We ran r2SCAN+D4 on cubic GaSb and found that its formation energy is -0.21 eV/atom. Experiment gives it a formation enthalpy of -41.9 kJ/mol.
We ran revPBE on PbSiO3 (space group P2/c) and found that its formation energy is -2.04 eV/atom. Measurements on it find a formation enthalpy of -273.83 kcal/mol (alamosite).